Calculations on KZn4(BO3)3 (No. 13) with HSE06 hybrid DFT yield a calculated least direct gap of 4.74 eV. Calculations on Th7Rh3 (No. 186) with optB88-vdW yield a net magnetic moment of 0.00 μB/atom. Calculations on NaBaP3O9 (No. 19) with r2SCAN meta-GGA yield a volume of 14.2 Å³/atom. When NaBaP3O9 (P212121) is measured, the volume is 14.02 Å³/atom (diffraction). Calculations on cubic thallium iodide with PBE+D3 yield a formation energy of -0.62 eV/atom. Measurements on TlI (Cmcm) find a formation enthalpy of -31.1 kcal/mol (298 K). Calculations on pyrite-type nickel disulfide with vdW-DF3-opt2 yield a spin moment of Ni of 0.47 μB. In the lab, it shows an ordered moment of 1.17 μB (for Ni). Calculations on SrGeO3 (Pm-3m) with r²SCANh yield a lattice constant a of 3.790 Å. Calculations on ZrSeS (P3m1) (on the r2SCAN+rVV10 structure) with an optimally tuned hybrid with spin-orbit coupling yield a calculated least direct gap of 2.06 eV. With r²SCAN+D4, we obtain for Ti2CS (No. 194) a longitudinal speed of sound of 9.05 km/s, a transverse speed of sound of 5.54 km/s and a Debye temperature of 786 K. When Ti2CS (P63/mmc) is measured, the longitudinal speed of sound is 8180 m/s (polycrystal), the transverse speed of sound is 5.2 km/s (polycrystal) and the Debye temperature is 611 K (211 MAX phase, calorimetric). Calculations on chalcopyrite cadmium silicon arsenide (on the r2SCAN structure) with r²SCAN with spin-orbit coupling, by independent particles and with the shift to HSE06's gap, where absorption reaches 1 per μm yield a calculated optical gap of 1.57 eV. When it is measured, the band gap is 1.6 eV. Calculations on niobium pentaiodide (No. 2) (on the r2SCAN+rVV10 structure) with mBJ yield a calculated band gap of 0.95 eV. Measurements on NbI5 (phase not stated) find a band gap of 1.0 eV. Calculations on FeAl (Pm-3m) with PBE0 yield a formation energy of -0.19 eV/atom. In the lab, FeAl (Pm-3m) shows a formation enthalpy of -50 kJ/mol (thermochemical measurement). Calculations on half-Heusler yttrium platinum antimonide with vdW-DF2 yield a volume of 26.4 Å³/atom. As measured, it has a volume of 23.05 Å³/atom (diffraction). Calculations on tetragonal diiron boride (No. 140) with revPBE+D3 yield a lattice constant a of 4.997 Å and a lattice constant c of 4.172 Å. When Fe2B (I4/mcm) is measured, a = 5.11 Å. With HSEsol, we obtain for Ruddlesden-Popper strontium orthotitanate (No. 139) a static dielectric constant of 48.0. Experiment gives it a static permittivity of 50. Calculations on B33 ZrPt with r²SCAN, corrected for spin-orbit coupling yield a formation energy of -1.20 eV/atom. In experiments on it, the formation enthalpy is -190 kJ/mol. Calculations on LaIr3 (No. 166) with r²SCAN0 yield a volume of 18.2 Å³/atom.